PBEsol gives PbTlI3(110) surface [Cmcm] (17.5 Å thick film) a surface energy γ of 0.18 J/m².
PBE predicts that In substituting for Sn in Au5Sn [R32] (1 in 4) (remark: doubtful) has a density of states within about 0.4 eV of the Fermi energy of 0.303 states/eV per atom.
BLYP gives a Ge-on-Al substitution (next to 6 Al, 4 Cu and 4 Ru) in Al5Cu3Ru2 [C2/m] (10% Ge doping) a density of states within about 0.4 eV of the Fermi energy of 0.302 states/eV per atom.
PW91 predicts that the (11-20) surface of Sn2STe [R-3m] (4.3 Å film) (remark: doubtful: it includes the strain energy of another functional's geometry) has a surface energy γ of 0.10 J/m².
PBEsol predicts that an O-on-C substitution in Zr2CN [R-3m] (1 of 7 replaced) has a lattice parameter a of 3.259 Å, a c of 15.96 Å, an average distance from the dopant site to its 6 nearest neighbors of 2.363 Å and an atomic volume change ΔΩ/Ω_0 of -0.526 %.
BLYP predicts that L10 CuNi(110) surface [P4/mmm] (10.6 Å thick film) (remark: doubtful) has a density of states within about 0.2 eV of the Fermi energy of 1.456 states/eV per atom.
PBEsol predicts that a Ge-on-Si substitution (9-fold site) in Mg4BaSi3 [P4/mmm] (16.7% Ge doping) has a density of states within about 0.4 eV of the Fermi energy of 0.192 states/eV per atom.
PBE predicts that a neutral Hf-site vacancy in ordered Hf0.5Ti0.5N [P4/mmm] (supercell size: 32 atoms, reference: pure elements) (remark: doubtful: it includes the strain energy of another functional's geometry) has a formation energy of 3.27 eV.
r2SCAN+D4 gives a two-dimensional (2D) nanosheet of In2MgSe4 [R-3m] (number of layers: 1) a computed minimum direct band gap of 1.279 eV.
PBEsol predicts that a Cu-on-Zn substitution in Zn2SrP2 [P-3m1] (1 of 12 replaced) has a computed width of the largest electronic gap close to E_F of 0.614 eV and a computed highest occupied to lowest unoccupied eigenvalue gap of 0.000 eV. When undoped Zn2SrP2 (P-3m1) is measured, the band gap is 1.7 eV (powder, diffuse reflectance).
r2SCAN predicts that rock-salt KCl(110) surface (13.3 Å thick film) has an E_vac − E_CBM of 0.92 eV. When KCl (Fm-3m) is measured, the electron affinity is 0.6 eV (published photoelectric threshold minus luminescence-excitation gap).
AM05 gives a Co-on-Li substitution (3-fold site) in MoZrLi2O6 [R3] (1 of 8 replaced) (remark: doubtful) a computed width of the largest electronic gap close to E_F of 0.652 eV.
r2SCAN gives a neutral Hf-on-Sn antisite defect in SnHfS4 [Imma] (simulation box of 24 atoms) an average nearest-neighbor outward relaxation at the defect site of -0.028 Å and a max. displacement of host atoms of 0.068 Å.
LDA predicts that a two-dimensional (2D) nanosheet of GeSb2SeTe3 [R3m] (number of layers: 1) (remark: doubtful) has a valence band maximum below the vacuum level of 4.66 eV.
MACE-MPA-0 (machine-learned potential) predicts that NiFe4 [C2/m] has a G_Hill of 75.97 GPa and a Hill Young's modulus E_H of 200.1 GPa.
PBEsol gives a Si-on-Al substitution (4-fold site) in Al2CS [P3m1] (1 of 18 replaced) a computed width of the largest electronic gap close to E_F of 1.584 eV and a computed highest occupied to lowest unoccupied eigenvalue gap of 0.000 eV.